How well do first-principles methods describe NaCeP2Se6 (P21/c)?

Volume. Calculations give 26.63 Å³/atom with GGA-PBE, 25.99 Å³/atom with r2SCAN meta-GGA, 24.74 Å³/atom with GGA-PBEsol, 25 Å³/atom with vdW-DF3-opt2, 25.19 Å³/atom with optB86b-vdW, 25.69 Å³/atom with revTPSS, 24.07 Å³/atom with HSE06+D3, 23.81 Å³/atom with revPBE+D3, 25.24 Å³/atom with r²SCAN+rVV10, 26.47 Å³/atom with PBE0, 26.54 Å³/atom with HSE06 hybrid DFT, 26.07 Å³/atom with rVV10, 24.48 Å³/atom with PBE+D3 and 23.61 Å³/atom with DFT-LDA. In the lab it is 25.52 Å³/atom (293 K, diffraction).